LaIr2Si2 [P4/nmm] (+2% uniaxial strain along [001]) was studied in r²SCAN (remark: doubtful), where its density of states within about 0.2 eV of the Fermi energy equals 0.578 states/eV per atom.
TiTaC₂ [C2/m, No. 12] (+2.25% uniaxial deformation along [001]) was studied in r²SCAN, where its a equals 10.29 angstrom, its b equals 3.106 angstrom, its lattice parameter c equals 5.514 angstrom, its mass density equals 9.689 g/cm3, its average nearest-neighbor distance ⟨d_NN⟩ equals 2.192 angstrom and its minimum first-shell distance around C equals 2.185 angstrom.
MgMnSe₂ [Cm, No. 8] was studied in PET-OMat-S+D3(BJ) (machine-learned potential), where its cell volume per atom equals 25.2 Å³/atom.
Within r2SCAN+rVV10, Sn2Ge2SeSTe2 [Pm] is found to have a cell volume per atom of 27.5 Å³/atom.
w-BN [P63mc] (-0.75% biaxial strain in the (0001) plane) was studied in GGA-PBE, where its out-of-plane strain ε_⊥ for the (0001) orientation equals 0.087 %.
Within PET-OMat-S+D3(BJ) (machine-learned potential), CdSCl [P2₁/m, No. 11] is found to have a formation enthalpy of -0.83 eV per atom.
Within PET-OMat-S (machine-learned potential), Sn₅Se₂Te₃ [R-3m, No. 166] is found to have a Voigt–Reuss–Hill shear modulus of 20.51 GPa, a Hill Young's modulus E_H of 52.60 GPa, a C11 of 66.21 GPa, a C12 of 20.76 GPa, a C13 of 33.72 GPa and a C33 of 53.89 GPa.
Within DFT-LDA, germanium carbide [P6₃/mmc, No. 194] (under an applied pressure of 0.5 GPa) (remark: doubtful: the gap is so narrow that the bands may be crossed or inverted) is found to have a computed direct gap E_g,dir of 0.266 eV.
Hf₂Zr₃O₁₀ [R-3m, No. 166] (-2% uniaxial deformation along [0001]) was studied in PET-MAD-S 1.6 (machine-learned potential), where its cell volume per atom equals 10.8 Å³/atom.
Within PBE+D3(BJ), elemental selenium [P3₁21, No. 152] (-1.6% (0001) biaxial strain) is found to have a cell volume per atom of 23.9 Å³/atom. As measured, unstrained Se (P3221) has a volume of 27.10 Å³/atom (diffraction).
Within DFT-LDA, RuNi [R-3m] (+1.6% biaxial strain in the (0001) plane) (remark: doubtful) is found to have a half-trace of the in-plane stress tensor (compression negative) of 9.507 GPa.
Mn4Fe8Ge3Si [R-3m] was studied in GGA-PBE, where its magnetic moment equals 0.00 μB per atom.
Mg₄GeBr₄ [P-43m, No. 215] was studied in PBE+D3(BJ) (remark: doubtful), where its lowest optical phonon frequency at Γ (imaginary shown as negative) equals -89.01 cm⁻¹.
Sr2HfTiO6 [I4/m] (+1.5% biaxial strain in the (001) plane) was studied in GGA-PBE, where its a equals 5.754 angstrom, its lattice parameter c equals 8.050 angstrom, its mass density equals 6.200 g/cm3, its average nearest-neighbor distance ⟨d_NN⟩ equals 2.132 angstrom, its minimum first-shell distance around Ti equals 1.959 angstrom and its largest Ti–ligand distance in the first coordination shell equals 2.009 angstrom.
HfSSe [R3m] (+2% uniaxial strain along [1-100]) was studied in PBE0, where its computed band gap equals 1.72 eV.
SnSi₅Ge₆ [Pmm2, No. 25] was studied in HSE (remark: doubtful: the step to a band edge, which was taken from another method's bands, may not hold here), where its computed band gap equals 0.74 eV.
Within GFN1-xTB (tight binding), MoSSe [Cm, No. 8] (+1.5% biaxial strain parallel to (100), zero out-of-plane strain) (remark: doubtful: it relaxed to a cell whose proportions differ from the given one's by over 8%) is found to have an effective mass of electrons of 0.83 m_e.
ZrTi₃O₈ [C2/m, No. 12] (+1% (001) biaxial strain) was studied in GFN1-xTB (tight binding), where its cell volume per atom equals 9.9 Å³/atom.
Within PET-OMAD-S (machine-learned potential), YGaAlN₃ [C2/m, No. 12] (remark: without LO-TO splitting) is found to have an ω_max(Γ) of 788 cm⁻¹.
Within CHGNet 0.3.0 (machine-learned potential), GaAlSb₂ [P-4m2, No. 115] is found to have a bulk modulus K of 42 GPa.
Within DFT-LDA, Nb₄PtZn [C2/m, No. 12] is found to have a mean first-shell distance at the Nb site of 2.951 angstrom.
Within PET-MAD-S 1.6+D3(BJ) (machine-learned potential), HfSnS4 [P2/m] (remark: without LO-TO splitting) is found to have an ω_max(Γ) of 339 cm⁻¹.
Sn₂S₃Te [P3m1, No. 156] was studied in SevenNet-0 (machine-learned potential) (remark: doubtful: it includes the strain energy of another functional's geometry), where its formation enthalpy equals -0.29 eV per atom.
NbWHf₂Ge₈ [Pmmm, No. 47] was studied in PET-OMAD-S (machine-learned potential), where its Voigt–Reuss–Hill shear modulus equals 85.89 GPa and its Hill Young's modulus E_H equals 213.0 GPa.
ZrTaNb₂N₄ [P-6m2, No. 187] (-1.5% uniaxial deformation along [0001]) was studied in r²SCAN, where its density of states within about 0.2 eV of the Fermi energy equals 0.240 states/eV per atom, its strain energy E_s equals 4.682 meV per atom and its uniaxial stress (+ tensile, − compressive) equals -8.913 GPa.
Within PBE+D3(BJ), CdSnO₂ [P4/nmm, No. 129] (in the MgSnO₂ lattice) is found to have an average nearest-neighbor distance ⟨d_NN⟩ of 2.212 angstrom and an average distance from the Cd site to its 4 nearest neighbors of 2.203 angstrom.
GeSi2N4 [P21/m] (+1.6% biaxial strain in the (001) plane) was studied in PET-MAD-S 1.6 (machine-learned potential), where its cell volume per atom equals 11.2 Å³/atom.
Within PET-MAD-S 1.6 (machine-learned potential), delta′-dititanium nitride (-1.6% (001) biaxial strain) is found to have a strain energy E_s of 8.483 meV per atom and a half-trace of the in-plane stress tensor (compression negative) of -6.983 GPa.
GeSi7 [Amm2] (at 1.5 GPa) was studied in PET-OMAD-S (machine-learned potential), where its cell volume per atom equals 20.0 Å³/atom.
Within GGA-PBE, rhombohedral aluminium carbide is found to have a formation enthalpy of -0.12 eV per atom. Experimentally, it has a formation enthalpy of -209 kJ/mol (298 K).
zinc(II) oxide [F-43m, No. 216] (-0.5% (111) biaxial strain) was studied in LDA+U, where its strain energy E_s equals 0.605 meV per atom and its half-trace of the in-plane stress tensor (compression negative) equals -1.491 GPa.
Ru₂CoNi [P2/m, No. 10] was studied in GGA-PBEsol, where its average distance from the Ru site to its 12 nearest neighbors equals 2.569 angstrom.